First-principles data

BeGa5Te6 (Cm) by r2SCAN → cell volume per atom 29.7 A^3/atom
ClInO (Pmmn) by r2SCAN → cell volume per atom 20.3 A^3/atom
AsMnTi (P-62m) by r2SCAN → cell volume per atom 14.7 A^3/atom
IF5 (Cm) by vdW-DF-cx → cell volume per atom 17.5 A^3/atom [expt.: IF5 (C2/c): volume = 15.91 Å³/atom (diffraction)]
K2PdO2 (Immm) by r2SCAN → cell volume per atom 16.1 A^3/atom
Cu11Sb2V3 (P4mm) by r2SCAN → cell volume per atom 13.1 A^3/atom
2H-S2W by r2SCAN+D4 → cell volume per atom 18.2 A^3/atom [expt.: volume = 17.68 Å³/atom (diffraction)]
Ge2MgO7Pb2 (P-42_1m) by r2SCAN → cell volume per atom 15.3 A^3/atom
Pb5Sn4Te10 (R-3m) by r2SCAN → cell volume per atom 34.1 A^3/atom
RbNa2BaH5 (P4/mmm) by r2SCAN → cell volume per atom 19.4 A^3/atom
CdNNi3 (Pm-3m) by r2SCAN+rVV10 → cell volume per atom 11.0 A^3/atom [expt.: volume = 11.40 Å³/atom (diffraction)]
YPdGe2 (Immm) by r2SCAN → cell volume per atom 19.3 A^3/atom
Cl3FPdTl2 (Amm2) by r2SCAN+rVV10 → cell volume per atom 26.0 A^3/atom
PbSnTe2 (P4/mmm) by r2SCAN+rVV10 → cell volume per atom 33.0 A^3/atom
CsLiO4W (F-43m) by r2SCAN → cell volume per atom 21.6 A^3/atom
ScSnSbO6 (P312) by r2SCAN → cell volume per atom 12.0 A^3/atom
CsNa5O3 (Cmc2_1) by r2SCAN → cell volume per atom 16.0 A^3/atom
MoSi2-type CuHf2 (I4/mmm) by r2SCAN+rVV10 → cell volume per atom 18.3 A^3/atom [expt.: volume = 18.64 Å³/atom (diffraction)]
Ni3OsIr2Pt2 (P4mm) by r2SCAN → cell volume per atom 13.2 A^3/atom
cubic perovskite F3HgRb (Pm-3m) by r2SCAN → cell volume per atom 18.7 A^3/atom [expt.: volume = 17.86 Å³/atom (diffraction)]
Ac2AgAu (Fm-3m) by PBE → cell volume per atom 30.5 A^3/atom
IrNbPt (Imm2) by r2SCAN → cell volume per atom 15.6 A^3/atom
P2PtS6 (C2) by vdW-DF3-opt2 → cell volume per atom 20.5 A^3/atom
CN3NaSi (Pca2_1) by r2SCAN → cell volume per atom 12.7 A^3/atom
ZrIrAl5 (P4/mmm) by r2SCAN → cell volume per atom 17.0 A^3/atom
Ga2LaPd3 (P6/mmm) by r2SCAN → cell volume per atom 18.3 A^3/atom
BiIO4Pb3 (Cmcm) by HSE06+D3 → cell volume per atom 20.4 A^3/atom
Br2F4Pb3 (I4/mmm) by r2SCAN+rVV10 → cell volume per atom 20.3 A^3/atom
AuRhZn2 (Fm-3m) by r2SCAN → cell volume per atom 14.3 A^3/atom
ThAuPb (F-43m) by r2SCAN → cell volume per atom 28.5 A^3/atom
AlF5Zn (Immm) by r2SCAN → cell volume per atom 11.5 A^3/atom
Cs3FO4W (I4/mcm) by r2SCAN → cell volume per atom 23.4 A^3/atom